First-principles data

fcc La (space group Fm-3m, no. 225); DFT-PBEsol; direction-averaged ω_p: 5.888 eV; orientation-averaged ρλ product: 7.238 10⁻¹⁶ Ω m²
NbCu (space group P63/mmc, no. 194); DFT-r2SCAN; direction-averaged ω_p: 2.819 eV; in-plane Drude plasma frequency: 2.867 eV; ħω_p,c: 2.722 eV; orientation-averaged ρλ product: 25.64 10⁻¹⁶ Ω m²; product of resistivity and electron mean free path in the ab plane: 25.13 10⁻¹⁶ Ω m²; c-axis resistivity–mean free path product: 26.72 10⁻¹⁶ Ω m²
In (space group I4/mmm), +3% shear strain between [001] and [100]; DFT-PBEsol (remark: doubtful: the k-mesh, or the interpolation on it, may be too coarse); direction-averaged ω_p: 10.78 eV; orientation-averaged ρλ product: 6.940 10⁻¹⁶ Ω m²; vs measured: unstrained In (I4/mmm): plasma energy 10.9 eV (unrestricted Drude plus two-Lorentz fit)
D022 NbPd3 (space group I4/mmm), +2.4% shear strain between [001] and [110]; DFT-PBEsol (remark: doubtful: the differences between the cells may be largely numerical noise or rounding); direction-averaged ω_p: 4.433 eV; orientation-averaged ρλ product: 13.46 10⁻¹⁶ Ω m²
rhombohedral Sb; DFT (LDA); direction-averaged ω_p: 2.567 eV; in-plane Drude plasma frequency: 2.824 eV; ħω_p,c: 1.954 eV; orientation-averaged ρλ product: 70.22 10⁻¹⁶ Ω m²; product of resistivity and electron mean free path in the ab plane: 60.69 10⁻¹⁶ Ω m²; c-axis resistivity–mean free path product: 102.4 10⁻¹⁶ Ω m²
TiSb2 (space group I4/mcm, no. 140), +1.5% biaxial strain in the (001) plane, other dimensions held; DFT-PBEsol; direction-averaged ω_p: 1.595 eV; in-plane Drude plasma frequency: 1.489 eV; ħω_p,c: 1.790 eV; orientation-averaged ρλ product: 69.31 10⁻¹⁶ Ω m²; product of resistivity and electron mean free path in the ab plane: 86.21 10⁻¹⁶ Ω m²; c-axis resistivity–mean free path product: 49.79 10⁻¹⁶ Ω m²
NaMgGe (space group P4/nmm, no. 129); DFT-r2SCAN; direction-averaged ω_p: 3.884 eV; in-plane Drude plasma frequency: 4.538 eV; ħω_p,c: 2.016 eV; orientation-averaged ρλ product: 19.07 10⁻¹⁶ Ω m²; product of resistivity and electron mean free path in the ab plane: 14.55 10⁻¹⁶ Ω m²; c-axis resistivity–mean free path product: 50.38 10⁻¹⁶ Ω m²
LiGa (space group Fd-3m); DFT-PBEsol; direction-averaged ω_p: 2.840 eV; orientation-averaged ρλ product: 42.18 10⁻¹⁶ Ω m²
kotulskite (PdTe); DFT-r2SCAN (remark: doubtful); direction-averaged ω_p: 5.625 eV; in-plane Drude plasma frequency: 5.094 eV
Mg3In2 (space group R-3m, no. 166); DFT-PBEsol; direction-averaged ω_p: 8.666 eV; in-plane Drude plasma frequency: 8.683 eV; ħω_p,c: 8.633 eV; orientation-averaged ρλ product: 8.258 10⁻¹⁶ Ω m²; product of resistivity and electron mean free path in the ab plane: 8.207 10⁻¹⁶ Ω m²; c-axis resistivity–mean free path product: 8.363 10⁻¹⁶ Ω m²
AgAl (space group P3m1, no. 156); DFT-PBEsol; direction-averaged ω_p: 6.833 eV; in-plane Drude plasma frequency: 6.951 eV; ħω_p,c: 6.593 eV; orientation-averaged ρλ product: 11.41 10⁻¹⁶ Ω m²; product of resistivity and electron mean free path in the ab plane: 10.99 10⁻¹⁶ Ω m²; c-axis resistivity–mean free path product: 12.37 10⁻¹⁶ Ω m²
Ta3AlC (space group Pm-3m); DFT-PBEsol; direction-averaged ω_p: 4.090 eV; orientation-averaged ρλ product: 8.679 10⁻¹⁶ Ω m²; VRH Poisson's ratio: 0.462; longitudinal sound velocity v_l (polycrystalline): 4.397 km/s; aggregate shear-wave velocity V_S: 1.164 km/s; elastic Debye temperature θ_D: 159.1 K